First-principles data

GFN1-xTB (tight binding) run on 8H-SiC, (0001) biaxial strain, ε = +0.75% finished: V/N = 11.4 Å³/atom; vs measured: unstrained SiC (8-layer polytype, P63mc): volume 10.34 Å³/atom (diffraction)